DFT results

- (011)-oriented Cu2ZnIn2S5 surface (C222): r²SCAN+rVV10 E_surf 0.7 J/m²
- AgIn2AsS2 (Cm), bands: hse06, direction: fastest, kelvin: 300, field: 100, length: 50: ensemble Monte Carlo (on r²SCAN's valleys corrected by HSE06) maximum of the electron velocity–field curve 2.22 10⁷ cm/s, electric field to reach 90% of the maximum electron drift velocity 13 kV/cm, field E_peak of maximum electron drift velocity 18 kV/cm, percentage fall in electron velocity from its maximum on doubling the field 28 %, electron v_avg from x = 0 to 50 nm under an applied field of 100 kV/cm 4.27 10⁷ cm/s, electron mobility parallel to the electric field (Monte Carlo) 2400 cm²/Vs
- CaMg2Sb2 (P-3m1): HSE06 net magnetic moment μ 0.0 μB/atom
- L21 Co2TiAl: r2SCAN K_0 173 GPa
- chalcopyrite CuAlSe2 (I-42d): Boltzmann equation in the hybrid HSE06 coherence fraction κ_C/κ_L at 300 K (HSE06, BTE) 2.20 %, κ_L,max/κ_L,min at 300 K (HSE06, BTE) 1.12, smallest eigenvalue of the HSE06 κ_l tensor at 300 K 5.18 W/(m·K), mean relative phonon linewidth at 300 K (BTE, HSE06) 1.96 %, average lattice thermal conductivity at 300 K from the Boltzmann transport equation (HSE06) 5.39 W/(m·K)
- (100)-oriented Sr4BiO7 surface (P21): r2SCAN E_surf 0.8 J/m²
- K2CdGeS4 (I-42m): r²SCAN-L change of ¹¹³Cd's shielding with volume 10.25 ppm per %, maximum span Ω of the ¹¹³Cd magnetic shielding tensor 80 ppm
- Ca2TaMoO6 (P21/c): r²SCAN+U K_0 174 GPa
- Mg3In2Se6 (R3): r²SCAN+rVV10 cell volume per atom 28 Å³/atom
- B20 CoSi: r²SCAN, Reuss's bound at 300 K bulk modulus (Reuss bound) at 300 K calculated with r²SCAN 234.4 GPa; vs observed: bulk modulus = 207 GPa
- CaCu3Fe2Sb2O12 (Pn-3): r²SCAN+U+rVV10 calculated E_g (direct) 1.90 eV
- Zr5Ge4 (P41212): r2SCAN density 7.13 g/cm3, energy above the convex hull of competing phases -36 meV per atom, E_coh 5.81 eV/atom, DOS at E_F 0.57 per eV per atom
- SrNi2Sn2 (P4/nmm): r²SCAN+rVV10 net magnetic moment μ 0.0 μB/atom
- (103)-oriented Ruddlesden–Popper SrNd2Al2O7 surface: r²SCAN+rVV10 E_surf 1.9 J/m²
- NaFe2Mo2O8(OH)·H2O (Cm): r2SCAN cell volume per atom 11 Å³/atom
- (10-14)-oriented Fe12As5 surface (R32): r²SCAN+rVV10 E_surf 1.4 J/m²
- Nd5Pd2O12 (C2/m): r2SCAN cell volume per atom 15 Å³/atom
- Sc2GeI2 (R-3m): r²SCAN+rVV10 density 4.90 g/cm3, energy above the convex hull of competing phases -44 meV per atom, E_coh 4.34 eV/atom
- MgHgTe2 (R3m): strained cells' levels (r²SCAN, without spin-orbit coupling) deformation potential Ξ of the conduction band 4.2 eV
- Ag2GaAlO4 (P-3m1): full matrix elements in PBEsol, on HSE06's bands hole mobility μ_h (full matrix elements) 10 cm²/Vs
- CdZnGe2P4 (I-4): r²SCAN+rVV10 density 4.43 g/cm3, energy above the convex hull of competing phases 12 meV per atom, E_coh 3.37 eV/atom
- TbV4Fe8 (I4/mmm): r2SCAN elastic shear modulus 71 GPa, elastic modulus 182 GPa
- InGa3Se4 (P63mc): r2SCAN cell volume per atom 27 Å³/atom
- Pa2MgIr2 (P4/mbm): r2SCAN K_0 148 GPa
- Sc2Se3 (Pnma), (101) surface: r²SCAN+rVV10 E_surf 0.7 J/m²
- InGa4As5 (Imm2): r²SCAN+rVV10 cell volume per atom 24 Å³/atom
- MgRhP (P-62m): r2SCAN elastic shear modulus 70 GPa, elastic modulus 181 GPa
- Cs3Mo2O7Br (P63/mmc): r2SCAN K_0 23 GPa
- Sc6Ni5 (Immm): r2SCAN cell volume per atom 17 Å³/atom
- CaGd4O7 (P-1): r2SCAN elastic shear modulus 51 GPa, elastic modulus 136 GPa
- SmInS3 (Pmc21): HSE06 lattice thermal conductivity along the a axis at 300 K from the Boltzmann transport equation with HSE06 3.92 W/(m·K), lattice thermal conductivity along the b axis at 300 K from the Boltzmann transport equation with HSE06 1.65 W/(m·K), κ_L,c (300 K, BTE, HSE06) 2.84 W/(m·K), HSE06 BTE mean free path Λ_50 at 50% thermal conductivity accumulation at 300 K 34.8 nm, orientation-averaged phonon thermal conductivity at 300 K excluding phonon-isotope scattering (BTE with the HSE06 hybrid functional) 2.83 W/(m·K), relative weight of the four-phonon channel in the scattering of phonons that carry heat, from HSE06-based Boltzmann transport at 300 K 7.2 %
- hexagonal BiPO4 (P3121): r²SCAN+rVV10 E_f -2.1 eV/atom; vs observed: BiPO4 (monoclinic, P21/c): formation enthalpy = -1173 kJ/mol